First-principles data

- BaLaNi2C4 (Amm2): DFT-r2SCAN volume 14.8 Å^3/atom
- tetragonal SrYAsS (P4/mmm): DFT-r2SCAN volume 26.0 Å^3/atom
- tetragonal LaMg2PdSi (I4/mmm): DFT-r2SCAN volume 21.1 Å^3/atom
- rhombohedral lithium hexafluorobismuthate (LiBiF6) (R-3): r2SCAN+rVV10 volume 12.6 Å^3/atom [lab value: volume = 13.55 Å³/atom (diffraction)]